DFT results

rock-salt CdO; LDA; volume 13 Å³ per atom [observed: volume 12.94 Å³/atom (diffraction)]
ordered Cd0.5Hg0.5Br2, freestanding sheet, in-plane uniaxial ε = +0.8%, ⊥ shortest lattice translation; PBE+D3(BJ); computed band gap 2.1 eV
Ge5Si (P3m1, trigonal), under biaxial strain of +2.25% in the (11-20) plane, other dimensions fixed; MACE-MPA-0 (machine-learned potential); lowest optical phonon at the zone centre (negative if imaginary) 63.30 cm⁻¹
2H-Si0.5Ge0.5, under uniaxial strain of -2.25% in the [1-100] direction, other dimensions fixed; Tersoff (force field) (remark: without LO-TO splitting); top optical phonon 466 cm⁻¹ [observed: Si0.5Ge0.5 (diamond-type random alloy, Fd-3m): highest zone-centre phonon 490 cm⁻¹ (film, 300 K, Raman scattering)]
Ca2AlTaO6 (P4/mmm, tetragonal); SevenNet-l3i5 (machine-learned potential); shear modulus (Hill average) 97.08 GPa; Young's modulus (Hill average) 245.9 GPa; elastic constant C11 376.1 GPa; elastic constant C12 97.24 GPa; elastic constant C13 98.84 GPa; elastic constant C33 260.2 GPa
ordered AlSe0.75S0.25 (P3m1, trigonal); PBE+D3(BJ); computed band gap 1.2 eV
PdRuOs4 (Cmme); PBE; density of states within about 0.4 eV of the Fermi level 1.421 states/eV per atom; spin polarisation near the Fermi level 3.67 %; largest spin moment on one atom 0.644 μB
ordered YIn0.5Ga0.5O3 (P-6m2, hexagonal), under uniaxial strain of +2% in the [11-20] direction, other dimensions fixed; PBEsol; hole mass (harmonic mean over directions) 1.163 m_e; energy relative to the unstrained cell 3.819 meV/atom; uniaxial stress, positive in tension 4.577 GPa
Cd4As2Se (P-6m2); r²SCAN; energy of formation -0.3 eV per atom
CaCuOTe (Pmmm, orthorhombic); PBE+D4; energy of formation -0.7 eV per atom
ZrPbS (P4/nmm); PBEsol; lattice constant a 3.971 Å; lattice constant c 8.134 Å; density 8.559 g/cm³; mean distance to the nearest neighbour 2.664 Å; shortest distance from Zr to its first shell of neighbours 2.593 Å; longest distance from Zr to its first shell of neighbours 3.160 Å
YScN2 (P4/mmm, tetragonal); LDA (remark: doubtful); elastic constant C44 147.7 GPa; Poisson's ratio (Hill average) 0.199; longitudinal speed of sound in a polycrystal 8.611 km/s; transverse speed of sound in a polycrystal 5.278 km/s; elastic Debye temperature 747.1 K
ordered Hf0.5Ti0.5O2 (P-4m2, tetragonal); vdW-DF; computed band gap 2.5 eV [observed: Hf0.5Ti0.5O2 (orthorhombic, Pbcn): optical gap 3.42 eV (film, annealed, indirect allowed transition, XPS Hf:Ti 0.38:0.62, optical absorption)]
ordered PtNiGe0.5Si1.5 (Pm, monoclinic), (100) in-plane biaxial strain of -2%; MACE-MPA-0 (machine-learned potential); energy relative to the unstrained cell 7.498 meV/atom; mean in-plane stress, positive in tension -4.336 GPa
Se (P3121, trigonal), -1% [11-20] uniaxial strain; LDA; energy relative to the unstrained cell 0.299 meV/atom; uniaxial stress, positive in tension -0.353 GPa
ScGa2AlS6 (R3, rhombohedral); LDA; density 3.719 g/cm³; mean distance to the nearest neighbour 2.367 Å; lattice constant a 6.131 Å; lattice constant c 16.61 Å; mean distance from the S site to its 4 nearest neighbours 2.459 Å